DFT results

crystal; space group; case; method; remark; result; experiment
Ca1 In4 Mg1 O8; Pm, monoclinic; -; GGA-PBEsol; -; elastic Debye temperature 335.9 K; -
As1 Au1 K2; Cmcm, orthorhombic; -; r²SCAN; -; "lowest optical phonon at the zone centre (negative if imaginary) 43.09 cm⁻¹; mean lattice thermal conductivity at 300 K 1.012 W/(m K); mean lattice thermal conductivity at 300 K with a single isotope of each element 1.014 W/(m K)"; -
Al3 Nb2 W1; R-3m, rhombohedral; -; r2SCAN+SOC; -; energy of formation -0.24 eV/atom; -
Ge2 Si1; I4_1/amd, tetragonal; +1% biaxial strain in the (110) plane; LDA; -; "energy relative to the unstrained cell 1.930 meV/atom; mean in-plane stress, positive in tension 1.441 GPa"; -
Ge4C; C2/m; -; HSE; doubtful: it includes the strain energy of another functional's geometry; energy of formation 0.40 eV/atom; -
lanthanum niobate; I4_1/a, tetragonal; +3% uniaxial strain along [001]; GW (G₀W₀@HSE06); -; computed smallest direct gap 6.631 eV; unstrained LaNbO4 (monoclinic fergusonite, C2/c): band gap = 4.35 eV (powder, UV-vis diffuse reflectance)
Co3InN; Pm-3m; on the lattice of Co3PdN; HSE; without LO-TO splitting; top optical phonon 571 cm-1; -
Br4 H2 K1 Tl1; I422, tetragonal; -; r2SCAN+SOC; -; hole mass (harmonic mean over directions) 0.696 m_e; -
Bi1 Ga2 P1; P-4m2, tetragonal; -; r²SCAN; -; "density 6.152 g/cm³; mean distance to the nearest neighbour 2.500 Å; lattice constant a 4.150 Å; lattice constant c 5.946 Å; mean distance from the Bi site to its 4 nearest neighbours 2.673 Å"; -
MgRuAl; Pmmm; -; r2SCAN-L; -; "density of states within about 0.2 eV of the Fermi level 0.405 states/eV per atom; mean Fermi velocity 6.186 10⁵ m/s; spin polarisation near the Fermi level -6.80 %; largest spin moment on one atom 0.291 μB"; -
Ga3 In1 P4; Pmm2, orthorhombic; -; LDA; -; volume 21.1 Å³/atom; -
Mo2 Zn1; P-3m1, trigonal; -; HSE; -; lowest optical phonon at the zone centre (negative if imaginary) 128.8 cm⁻¹; -
K2CaMgP2; P-4m2; -; HSE; -; energy of formation -0.77 eV/atom; -
B3 beryllium selenide; -; +1% biaxial strain in the (001) plane; r²SCAN; -; "energy relative to the unstrained cell 1.537 meV/atom; mean in-plane stress, positive in tension 1.411 GPa"; -
Ca2 Li1 P1 Se1; P4/mmm, tetragonal; -3% biaxial strain in the (001) plane; r²SCAN; without LO-TO splitting; top optical phonon 704 cm-1; -
Cs1 Mg4 P3; P4/mmm, tetragonal; -; rSCAN; -; computed smallest direct gap 1.848 eV; -